Computed values

Q: What does revPBE give for MnSe in No. 194 (at p = 16 GPa) (remark: not the ground state)?
A: The cell volume per atom is 14 Å³/atom.
In the lab, MnSe (P63mc) at ambient pressure shows a volume of 24.70 Å³/atom (diffraction).

Q: What does MACE-MPA-0 (machine-learned potential) give for Y2CrMnO6 in No. 187?
A: The cell volume per atom is 13 Å³/atom.

Task: estimate the SevenNet-l3i5 (machine-learned potential) result for W3MoO12 in P4/mmm.
Answer: cell volume per atom 14 Å³/atom

Task: estimate the PBE result for GaSbN2 in No. 156 (at p = 0.5 GPa).
Answer: cell volume per atom 17 Å³/atom